Simulation summary

With GGA-PBE, we obtain for Fe2P in P-62m a G of 93 GPa and an E-modulus of 245 GPa.

Calculations on orthorhombic Ce$_3$Co$_5$Ni in Imma with GGA-PBE yield a G of 39 GPa and an E-modulus of 107 GPa.

Calculations on AlC$_2$Ta$_3$ MAX phase with r2SCAN meta-GGA yield a G of 170 GPa and an E-modulus of 413 GPa.

Calculations on tetragonal MnSi$_4$V in P4/mmm with r2SCAN meta-GGA yield a G of 138 GPa and an E-modulus of 330 GPa.

With r2SCAN meta-GGA, we obtain for NaTl-type LiZn in Fd-3m a G of 30 GPa and an E-modulus of 74 GPa.

With r2SCAN+rVV10, we obtain for NaAgSe in Fddd (no spin) a G of 6 GPa and an E-modulus of 16 GPa.

Calculations on Tl2HgSnTe4 in C222 with r2SCAN+rVV10 yield a G of 10 GPa and an E-modulus of 27 GPa.

Calculations on tetragonal HfNiZr in P4$_2$/mcm with GGA-PBE yield a G of 21 GPa and an E-modulus of 59 GPa.

With r2SCAN+rVV10, we obtain for cubic Be$_2$Gd in Fd-3m a G of 61 GPa and an E-modulus of 143 GPa.

With r2SCAN meta-GGA, we obtain for tetragonal BaWO$_4$ (barium tungstate) in I4$_1$/amd a G of 13.7 GPa and an E-modulus of 38 GPa.

With r2SCAN meta-GGA, we obtain for hexagonal CaCuGe in P6$_3$/mmc a G of 31 GPa and an E-modulus of 79 GPa.

With GGA-PBE, we obtain for orthorhombic B$_8$LaY in Cmmm a G of 149 GPa and an E-modulus of 348 GPa.

Calculations on monoclinic BBrMg$_2$N$_2$ in C2/m with r2SCAN meta-GGA yield a G of 18 GPa and an E-modulus of 48 GPa.

Calculations on spinel CdGa2O4 in Fd-3m with r2SCAN+rVV10 yield a G of 57 GPa and an E-modulus of 156 GPa.

With r2SCAN meta-GGA, we obtain for rhombohedral GdRh$_2$Si in R-3m a G of 72.9 GPa and an E-modulus of 190 GPa.

With r2SCAN meta-GGA, we obtain for Rb2PtO2 in Immm (no spin) a G of 27 GPa and an E-modulus of 70 GPa.

With r2SCAN meta-GGA, we obtain for hexagonal CrB$_2$ (chromium diboride) in P6$_3$/mmc (treated as non-magnetic) a G of 235 GPa and an E-modulus of 550 GPa. In experiments on CrB2 (P6/mmm), the shear modulus is 175 GPa (single crystal, 300 K, rectangular parallelepiped resonance) and the Young's modulus is 540 GPa.

With r2SCAN meta-GGA, we obtain for Li5Mg3MoO8F in P31m a G of 73 GPa and an E-modulus of 180 GPa.

With r2SCAN+rVV10, we obtain for monoclinic As$_2$CdMg$_2$ in Cm a G of 18 GPa and an E-modulus of 48 GPa.

Calculations on ThAu2Al2 in P4/nmm with r2SCAN meta-GGA yield a G of 54 GPa and an E-modulus of 143 GPa.

Calculations on SrGaSn in P63/mmc with r2SCAN meta-GGA yield a G of 30 GPa and an E-modulus of 74 GPa.

Calculations on cubic Mo$_3$N$_3$Ti in Pm-3m with r2SCAN meta-GGA yield a G of 166.6 GPa and an E-modulus of 428 GPa.

With r2SCAN+U, we obtain for Y3Fe2B3O12 in Ia-3d a G of 121 GPa and an E-modulus of 305 GPa.

Calculations on alpha-cadmium sulfate in Pmn2$_1$ with r2SCAN meta-GGA yield a G of 29.2 GPa and an E-modulus of 77 GPa.

With r2SCAN meta-GGA, we obtain for URe3B2 in P6/mmm a G of 42 GPa and an E-modulus of 121 GPa.

With r2SCAN meta-GGA, we obtain for tetragonal Co$_2$Si$_2$U in I4/mmm a G of 96 GPa and an E-modulus of 239 GPa.

With r2SCAN meta-GGA, we obtain for rhombohedral Ga$_3$Ni$_2$Sb in R-3m a G of 23 GPa and an E-modulus of 59 GPa.

Calculations on monoclinic Ba$_4$N$_2$Pt in P2/m with r2SCAN+rVV10 yield a G of 17.4 GPa and an E-modulus of 45.4 GPa.

Calculations on cubic Ni$_3$S$_4$U in Pm-3n with r2SCAN meta-GGA yield a G of 57 GPa and an E-modulus of 144 GPa.

Calculations on orthorhombic AuORb in Pnma with r2SCAN+rVV10 yield a G of 5 GPa and an E-modulus of 14 GPa.

With r2SCAN meta-GGA, we obtain for calcite-type scandium borate a G of 86 GPa and an E-modulus of 222 GPa.

With r2SCAN+rVV10, we obtain for orthorhombic Be$_3$CuNa$_2$P$_3$ in Cmcm a G of 36.7 GPa and an E-modulus of 89.5 GPa.